Calculations on N substituting for O (next to 1 Se and 2 V) in H2VSeO5 (P-1) (1 in 20) with rVV10 yield a length of lattice vector a of 5.849 angstrom, a lattice constant b of 6.125 angstrom, a lattice parameter c of 6.370 angstrom, an average distance from the impurity site to the 3 nearest atoms of 1.904 angstrom and a change in cell volume per atom of -0.536 %.
Calculations on FeMn5 (Cmmm, #65) with PBEsol (remark: doubtful) yield a length of lattice vector a of 3.492 angstrom, a lattice constant b of 10.57 angstrom, a lattice parameter c of 3.436 angstrom, a density ρ of 8.653 g/cc, a mean nearest-neighbour distance of 2.435 angstrom and a shortest interatomic distance d_min of 2.429 angstrom.
With r2SCAN, we obtain for SnCa3 (P6_3/mmc, #194) a length of lattice vector a of 7.164 angstrom and a lattice parameter c of 5.607 angstrom.
With r2SCAN, we obtain for Ni substituting for Zn (site 2 of 3) in 6H-ZnS (P63mc) (1 in 18) a length of lattice vector a of 3.806 angstrom, a lattice parameter c of 18.62 angstrom and a change in cell volume per atom of -0.537 %.
With PBEsol, we obtain for a (101)-oriented slab of InAg2 (thickness ≈ 8 Å, indexed as {610} in the underlying cubic cell) a length of lattice vector a of 4.165 angstrom, a lattice constant b of 25.64 angstrom, a mean nearest-neighbour distance of 2.871 angstrom and a thickness t measured between outermost atomic centres of 7.438 angstrom.
Calculations on a chlorine atom occupying a sulfur lattice site (site 3 of 3) in Pb2Mg2S3Se (Pm, #6) (1 in every 12 substituted) with r2SCAN yield a length of lattice vector a of 6.807 angstrom, a lattice constant b of 3.927 angstrom, a lattice parameter c of 7.203 angstrom, an average distance from the impurity site to the 3 nearest atoms of 2.597 angstrom and a change in cell volume per atom of 0.340 %.
Calculations on Pd3Pb2Se2 (R-3m) with r2SCAN yield a length of lattice vector a of 6.009 angstrom and a lattice parameter c of 14.62 angstrom. When it is measured, a = 5.893, c = 14.621 Å (diffraction).
With PBEsol, we obtain for AgNaF2 (P6_3/mmc, #194) a length of lattice vector a of 3.224 angstrom and a lattice parameter c of 11.69 angstrom.
Calculations on an aluminum atom occupying a germanium lattice site (next to 2 Ge and 2 Si) in Sn2Ge3Si7 (Cm, #8) (1 in every 9 substituted) with r2SCAN yield a length of lattice vector a of 13.32 angstrom, a lattice constant b of 4.010 angstrom, a lattice parameter c of 11.45 angstrom, an average distance from the impurity site to the 4 nearest atoms of 2.452 angstrom and a change in cell volume per atom of 0.224 %.
With r2SCAN, we obtain for a chlorine atom occupying a sulfur lattice site in AlCuSTe (I2_12_12_1, #24) (1 in every 8 substituted) a length of lattice vector a of 5.777 angstrom, a lattice constant b of 5.792 angstrom, a lattice parameter c of 11.08 angstrom, an average distance from the impurity site to the 4 nearest atoms of 2.845 angstrom and a change in cell volume per atom of 2.483 %.
Calculations on Si substituting for Bi in Ni2In2Bi (P3m1) (1 in 6) with r2SCAN yield a length of lattice vector a of 4.445 angstrom, a lattice parameter c of 5.473 angstrom, an average distance from the impurity site to the 11 nearest atoms of 2.801 angstrom and a change in cell volume per atom of -2.170 %.
With PBEsol, we obtain for a (10-10)-oriented slab of Ir5Cr (film thickness ca. 12 Å, Miller–Bravais indices {11-20} in the underlying hexagonal lattice) a length of lattice vector a of 4.295 angstrom, a lattice constant b of 4.685 angstrom, a mean nearest-neighbour distance of 2.586 angstrom and a thickness t measured between outermost atomic centres of 10.59 angstrom.